rVV10 run on ordered Sn0.75Ge0.25S0.75Se1.25 in No. 156, neutral Sn on the S site (Sn_S) (site 1 of 3), 48-atom supercell, elemental reference states finished: defect formation energy = -1.18 eV
r2SCAN run on Co2NiCu3Al6 in Cm, Pd substituting for Cu (site 2 of 3), 1 in 9 (remark: doubtful) finished: net spin moment of the cell = 4.274 μB, largest spin moment on one atom = 1.006 μB
WC run on Al8 Mo2 W1 in No. 12 finished: density of states within about 0.4 eV of the Fermi level = 0.196 states/eV per atom
r2SCAN run on As1 Li2 S2 Se2 Tl1 in No. 42 finished: longitudinal speed of sound in a polycrystal = 3.184 km/s, transverse speed of sound in a polycrystal = 1.719 km/s, elastic Debye temperature = 197.7 K
HSE12 run on Au1 Cu1 Si2 Y2(11-20) slab in No. 187, film thickness 4.2 Å (remark: doubtful: this k-mesh is coarse for a metal) finished: ionization energy = 4.22 eV
HSE12s run on I6 Li2 Te1 in No. 148, two-dimensional structure, 2 layers thick finished: computed smallest direct gap = 2.745 eV, hole mass (harmonic mean over directions) = 1.331 m_e
WC run on CaRhGe2 in C2/m finished: density of states within about 0.4 eV of the Fermi level = 0.500 states/eV per atom
rigid-ion Morse (force field) run on Ba4 Ca1 O6 Sr1 in No. 12 (remark: doubtful: the cell and its end members may not have kept one structure) finished: energy of mixing from Ba2SrO3 and Ba2CaO3 in the Immm structure = 1.538 meV/atom
PBEsol run on Mo3 Ti5 in No. 123 finished: volume = 15.8 Å³/atom
HSE06 run on Ge2 La1 Ni1 Zn1 in No. 119 (remark: doubtful: it includes the strain energy of another functional's geometry) finished: energy of formation = -0.67 eV/atom
PBEsol+DMFT run on Sc4TiIn5 in P4/mmm finished: computed band gap = 0.00 eV
HSE06 run on Ge1 Sb2 Se2 Te2 in No. 8, S on the Te site (S_Te) (next to 3 Ge and 3 Sb), 1 out of 12 (remark: doubtful: it includes the strain energy of another functional's geometry) finished: substitution energy = 0.01 eV
PBEsol run on Ge1 Mn3 in No. 194 finished: density of states within about 0.2 eV of the Fermi level = 1.284 states/eV per atom, spin polarisation near the Fermi level = 51.68 %, largest spin moment on one atom = 1.461 μB; vs measured: ordered moment = 2 μB (hexagonal, for Mn, neutron diffraction)
MACE-MPA-0 (machine-learned potential) run on Br4 Hg1 Li2 in No. 121, neutral Li on the Hg site (Li_Hg), 35-atom supercell, elemental reference states finished: defect formation energy = -1.61 eV
r2SCAN+rVV10 run on Mn1 N3 Zn2(100) slab in No. 36, film thickness 14.1 Å (remark: not the ground state) finished: ionization energy = 4.60 eV
PET-MAD-S 1.6 (machine-learned potential) run on WC-type VN finished: volume = 8.5 Å³/atom; vs measured: VN (Fm-3m): volume = 8.79 Å³/atom (diffraction)